DFT (LDA) gives TiTaSi2 (P4/mmm) (remark: doubtful) an average Fermi velocity of 4.519 10⁵ m/s.

HSE06@PBE predicts that xenotime YPO4 (I41/amd, tetragonal) has a calculated band gap E_g of 8.09 eV. When it is measured, the optical gap is 8.55 eV (powder, 7 K, exciton peak in VUV luminescence excitation spectrum).

SevenNet-l3i5+D3(BJ) (machine-learned potential) predicts that 2H-SnS2 (P-3m1, trigonal) (+1% (0001) biaxial strain) has a V/N of 22.8 Å^3/atom.

HSE06@PBE gives zinc-blende AlP (F-43m) a calculated direct gap E_g,dir of 4.157 eV. Experiment gives it a smallest direct gap of 3.62 eV (zincblende, 298 K).

DFT (LDA) predicts that tetragonal CaNi2Si2 (I4/mmm, tetragonal) has a formation enthalpy of -0.72 eV/atom.

EAM (force field) gives B2 MgPd (-1% (001) biaxial strain) a V/N of 18.0 Å^3/atom. As measured, unstrained MgPd (Pm-3m) has a volume of 15.19 Å³/atom (diffraction).

DFT (PBEsol) gives tetragonal NbSiAs (P4/nmm, tetragonal) (-3.6% (001) biaxial strain, out-of-plane dimension fixed) a calculated band gap E_g of 0.00 eV. Experimentally, unstrained NbSiAs (P4/nmm) has a band gap of 0 eV (a metal, no gap).

DFT (LDA) predicts that rutile SnO2 (P42/mnm) (at 12 GPa) has a harmonic mean of the directional hole effective masses of 1.317 m0.

LDA (VWN) predicts that TiMoCu2 (P4mm) has an electronic density of states near the Fermi level (within about 0.2 eV) of 1.052 states/eV per atom and an average Fermi velocity of 2.157 10⁵ m/s.

DFT (r2SCAN) predicts that trigonal BaAlGeH (P3m1, trigonal) (-1% (0001) biaxial strain) has an energy difference ΔE with respect to the unstrained lattice of 2.061 meV atom⁻¹ and an average in-plane stress (tensile positive) of -1.457 GPa.

DFT (r2SCAN) gives cubic TaTiMo2 (Fm-3m, cubic) an electron-phonon coupling parameter of 0.810 and a 300 K electron mean free path of 4.104 nm.

DFT (r2SCAN) gives zinc-blende AlAs (F-43m) (-2.25% biaxial strain in the (001) plane) an energy difference ΔE with respect to the unstrained lattice of 9.176 meV atom⁻¹ and an average in-plane stress (tensile positive) of -2.912 GPa.

rigid-ion Morse (force field) predicts that α-Li2O (strained +0.75% in shear between [001] and [110]) has an energy difference ΔE with respect to the unstrained lattice of 0.097 meV atom⁻¹ and a τ_shear of 0.505 GPa.

DFT (PBEsol) predicts that tetragonal In2GaP3 (I-4m2, tetragonal) has a V/N of 23.5 Å^3/atom.

DFT (PBEsol) gives zinc-blende GaSb (F-43m, cubic) (at 8 GPa) a V/N of 25.4 Å^3/atom.

DFT (r2SCAN) predicts that trigonal Hf2ZrC3 (P-3m1, trigonal) (lattice parameters set to Hf2TiC3 values) has a c-axis resistivity–mean free path product of 27.17 10⁻¹⁶ Ω m².